Simulation summary

crystal & space group & lab value & functional & remark & result \\
\hline
Hf2TaB6 & P6/mmm & - & the RPA on formation and cohesion (on r2SCAN's orbitals) & - & formation energy by the RPA -0.91 eV per atom; cohesive energy by the RPA 6.95 eV per atom \\
NiIrO4 & Cmmm & - & the RPA on formation and cohesion (on r2SCAN's orbitals) & - & formation energy by the RPA -0.79 eV per atom; cohesive energy by the RPA 4.34 eV per atom \\
AgSb & Pmma & - & the RPA on formation and cohesion (on r2SCAN's orbitals) & - & formation energy by the RPA 0.10 eV per atom; cohesive energy by the RPA 2.64 eV per atom \\
Zr4N3 & C2/m & - & the RPA on formation and cohesion (on r2SCAN's orbitals) & from hcp Zr & formation energy by the RPA -1.63 eV per atom \\
Heusler Ru2CrGe & - & - & the RPA on formation and cohesion (on r2SCAN's orbitals) & - & formation energy by the RPA -0.27 eV per atom; cohesive energy by the RPA 5.43 eV per atom \\
GaGe2Sb & I-42d & - & the RPA on formation and cohesion (on r2SCAN's orbitals) & - & formation energy by the RPA 0.01 eV per atom; cohesive energy by the RPA 3.28 eV per atom \\
Cu7Ge & Fm-3m & - & the RPA on formation and cohesion (on r2SCAN's orbitals) & - & formation energy by the RPA -0.01 eV per atom; cohesive energy by the RPA 3.34 eV per atom \\
CaCo2B6 & Immm & - & the RPA on formation and cohesion (on r2SCAN's orbitals) & from ferromagnetic hcp Co & formation energy by the RPA -0.31 eV per atom \\
beta-NaVO3 & Pnma & NaVO3 (C2/c): formation enthalpy -1150 kJ/mol & the RPA on formation and cohesion (on r2SCAN's orbitals) & - & formation energy by the RPA -2.38 eV per atom \\
MgNi5As2 & Immm & - & the RPA on formation and cohesion (on r2SCAN's orbitals) & from grey As & formation energy by the RPA -0.25 eV per atom \\
MgSi & P21/m & - & the RPA on formation and cohesion (on r2SCAN's orbitals) & - & formation energy by the RPA -0.04 eV per atom; cohesive energy by the RPA 2.96 eV per atom \\
CaTi2N3 & Immm & - & the RPA on formation and cohesion (on r2SCAN's orbitals) & from hcp Ti & formation energy by the RPA -1.50 eV per atom \\